Relaxed structures from a DFT study of β-Ga2O3 (C2/m) with V on 4.17% of the Ga sites (1.6×10²¹ cm⁻³); periodic array of neutral dopants, site beside 6 O, at the undoped r2SCAN lattice

They can include metastable forms, forms that only their symmetry keeps from distorting, and reference structures, such as a clean host or a free molecule. Many lattices were held, and may come from another functional.

A doped cell (23 Ga, 36 O and 1 V atoms, net moment 2 μB), relaxed in r2SCAN on the undoped crystal's lattice:
60
Lattice="4.7396 4.5596 5.6432 -4.7396 4.5596 -5.6432 -7.5168 4.5596 5.6385" pbc="T T T"
Ga -4.042 4.562 -3.979
O -3.561 4.565 -2.203
Ga -6.828 7.599 -1.663
O -5.823 6.085 -1.367
Ga -3.92 6.068 -1.01
O -2.034 3.04 -0.355
O -8.165 7.599 -0.356
O -2.026 6.073 -0.343
O -10.225 9.12 0.347
O -4.087 4.559 0.361
O -4.089 7.599 0.382
Ga -8.344 6.078 1.041
Ga -8.344 9.12 1.041
Ga -2.19 1.525 1.054
Ga -2.19 4.555 1.054
Ga -2.202 7.599 1.058
O -0.289 1.533 1.383
O -0.289 4.546 1.383
O -6.435 6.072 1.379
O -0.293 7.599 1.38
O -6.435 9.126 1.379
V 0.815 3.04 1.702
Ga -5.423 4.561 1.664
Ga 0.697 6.077 1.664
Ga -5.444 7.599 1.655
O -2.572 3.04 2.21
O -2.553 6.075 2.211
O -8.699 7.599 2.202
O -2.553 9.123 2.211
O -8.732 10.655 2.192
O -4.945 4.556 3.434
O 1.179 6.074 3.44
O -4.935 7.599 3.41
O -4.945 10.643 3.434
O 1.19 3.04 3.512
Ga -2.073 6.076 3.98
Ga -8.215 7.599 3.976
Ga -2.073 9.123 3.98
Ga -8.228 10.64 3.966
O -7.219 6.074 4.246
O -7.219 9.124 4.246
O -7.225 12.159 4.249
O -1.083 4.554 4.277
O -1.082 7.599 4.273
Ga 0.819 4.571 4.634
Ga -5.301 6.082 4.572
Ga 0.829 7.599 4.591
Ga -5.301 9.117 4.572
Ga -5.317 12.159 4.596
O 2.714 4.566 5.301
O -3.408 6.069 5.282
O -3.408 9.13 5.282
O -5.436 7.599 5.917
O 0.653 6.08 6.004
O -5.485 10.638 5.99
Ga -3.571 7.599 6.655
O -1.68 7.599 7.022
Ga -0.683 6.078 7.307
O -3.992 9.104 7.835
Ga -3.488 9.118 9.609

A doped cell (23 Ga, 36 O and 1 V atoms, net moment 2 μB), relaxed in r2SCAN on the undoped crystal's lattice:
60
Lattice="4.7396 4.5596 5.6432 -4.7396 4.5596 -5.6432 -7.5168 4.5596 5.6385" pbc="T T T"
Ga -4.04 4.558 -3.982
O -3.568 4.557 -2.208
Ga -6.834 7.597 -1.668
O -5.831 6.08 -1.383
Ga -3.923 6.081 -1.054
O -2.036 3.039 -0.358
O -2.037 6.079 -0.354
O -8.164 7.598 -0.357
O -4.091 4.559 0.345
O -4.094 7.599 0.347
O -10.228 9.114 0.347
Ga -2.204 1.52 1.04
Ga -2.204 4.557 1.041
Ga -8.333 6.083 1.042
Ga -2.209 7.598 1.044
Ga -8.334 9.113 1.043
O -0.296 1.52 1.375
O -0.297 4.559 1.374
O -6.42 6.08 1.378
O -0.302 7.599 1.377
O -6.42 9.119 1.377
Ga 0.702 3.04 1.657
Ga -5.411 4.567 1.661
Ga 0.7 6.08 1.661
Ga -5.422 7.6 1.662
O -2.569 3.038 2.201
O -2.572 6.075 2.2
O -8.697 7.598 2.2
O -2.572 9.121 2.199
O -8.704 10.618 2.212
O 1.181 3.04 3.43
O -4.952 4.555 3.434
O 1.171 6.081 3.435
O -4.938 7.599 3.435
O -4.953 10.643 3.433
Ga -2.095 6.071 3.972
Ga -8.219 7.598 3.971
Ga -2.093 9.124 3.971
Ga -8.221 10.634 3.978
O -1.091 4.555 4.259
O -7.22 6.08 4.263
O -1.104 7.597 4.267
O -7.22 9.116 4.261
O -7.224 12.158 4.255
Ga 0.816 4.558 4.589
Ga -5.315 6.075 4.589
Ga 0.811 7.599 4.591
Ga -5.315 9.124 4.588
Ga -5.316 12.158 4.596
O 2.702 4.559 5.29
O -3.426 6.043 5.281
O -3.425 9.155 5.28
O 0.648 6.079 5.988
O -5.491 7.599 5.973
O -5.489 10.642 5.989
V -3.576 7.599 6.668
O -1.666 7.599 7.011
Ga -0.672 6.071 7.303
O -3.963 9.139 7.856
Ga -3.481 9.122 9.622
